Simulation summary

At the PBEsol+D3 level, AgBiPCl [R3m] shows a compression modulus of 65 GPa.
At the rSCAN level, a freestanding sheet of TiPt₂S₂Se₄ (remark: doubtful: it includes the strain energy of another functional's geometry) shows an E_form of -0.70 eV atom⁻¹.
At the DFT (LDA) level, ordered Ta₀.₅Nb₀.₅WS₄ [Imm2] shows a density of states within about 0.4 eV of the Fermi energy of 0.346 states/eV per atom.
According to DFT-PBE, the (010) face of ordered PtS₀.₅SeTe₀.₅ [Cm] (3.8 Å thin film) (remark: doubtful: it includes the strain energy of another functional's geometry) has a surface energy of 0.54 J m-2.
At the SevenNet-0 (machine-learned potential) level, the (112̄0) face of Si₃Ge₂Sn [P3m1] (H-passivated thin film, t = 4.1 Å) shows a γ (relative to bulk and molecular H₂) of 0.059 J m-2.
According to rev-vdW-DF2, boron nitride [P6̄m2] has a cell volume per atom of 8.8 Å³/atom. As measured, BN (F-43m) has a volume of 5.91 Å³/atom (diffraction).
According to PET-OMat-S (machine-learned potential), CdAsTe₃ [C2/m] (remark: doubtful: it includes the strain energy of another functional's geometry) has an E_form of -0.02 eV atom⁻¹.
At the DFT (r2SCAN) level, wurtzite magnesium oxide shows an electron effective mass m* of 0.36 m_e.
According to PET-MAD-S 1.6 (machine-learned potential), the (001) face of C54-titanium disilicide (12.7 Å thin film) has a surface energy of 1.95 J m-2.
At the DFT (r2SCAN) level, Ni₆Cu₂AgIn₃ [P6̄m2] shows a calculated bandgap of 0.00 eV.
According to MS2, vanadium aluminum carbide MAX phase [P6₃/mmc] has a density of states within about 0.4 eV of the Fermi energy of 0.548 states/eV per atom.
According to HSE06@PBE, the (110) face of niobium nitride [I4₁md] (17.5 Å thin film) has a calculated lowest direct band-gap energy E_dir of 0.823 eV.
According to DFT-PBE, the (112̄0) face of ordered Hg₀.₈Zn₀.₂Se [R3m] (8.5 Å thin film) has a calculated bandgap of 0.76 eV.
At the DFT-PBEsol level, the (100) surface of Mn2RuPtP2 [Pmn21] (5.4 Å film) shows a net spin moment of 1.12 μB per atom.
At the SevenNet-l3i5 (machine-learned potential) level, neutral v_Nb in K₃TaNb₂O₉ [Amm2] (30 atoms per supercell, pure elements as reference) shows a ΔE_f of 12.71 eV.
At the optB86b-vdW level, a freestanding sheet of As₄P₃Br₃ (remark: doubtful) shows a valence band maximum below the vacuum level of 5.54 eV.
According to PET-OMAD-S (machine-learned potential), the (101̄1) face of hexagonal-diamond germanium [P6₃/mmc] (H-passivated thin film, t = 14.0 Å) has a γ (relative to bulk and molecular H₂) of 0.344 J m-2.
According to DFT-PBEsol, bcc radium has a density of states within about 0.2 eV of the Fermi energy of 1.136 states/eV per atom and a mean magnitude of the group velocity on the Fermi surface of 3.880 10⁵ m/s.
According to DFT-PBEsol, Au₈Pd₄In₃Bi [I4/mmm] has a cell volume per atom of 17.5 Å³/atom.
At the DFT (r2SCAN) level, the (112̄0) face of B₂NP [R3m] (8.7 Å thin film) shows a valence band maximum below the vacuum level of 5.01 eV.
According to HSE06@PBE, N substituting for O in LiAlC2O6 [R-3] (1 in 24) (remark: doubtful) has a calculated width of the largest electronic gap close to E_F of 3.374 eV.
At the rSCAN level, neutral Bi_Au in Au₂Bi [Fd3̄m] (24 atoms per supercell) (remark: doubtful) shows a density of states within about 0.4 eV of the Fermi energy of 0.348 states/eV per atom.
According to DFT-PBE, BaCuGaP₂ [I4̄m2] has a unit-cell parameter a of 3.956 Å, a lattice parameter c of 13.24 Å, a theoretical density of 5.330 g/cm³, an average nearest-neighbour interatomic distance of 2.638 Å and a minimum interatomic distance of 2.459 Å.
At the B3LYP level, ordered Si₁.₅Ge₀.₅N₂O [P1] shows a calculated bandgap of 6.16 eV.